Computed values

reidite (zirconium(IV) silicate) by r2SCAN → modulus of rigidity 115 GPa, E 298 GPa; vs experiment: ZrSiO4 (I41/amd): shear modulus = 109.3 GPa (single crystal, 295 K, Voigt-Reuss-Hill average of measured adiabatic elastic constants); ZrSiO4 (zircon, I41/amd): Young's modulus = 230 GPa (298 K, approximate)
NaTlNiF<sub>6</sub> (space group P-31c) by r²SCAN+U → modulus of rigidity 21 GPa, E 54 GPa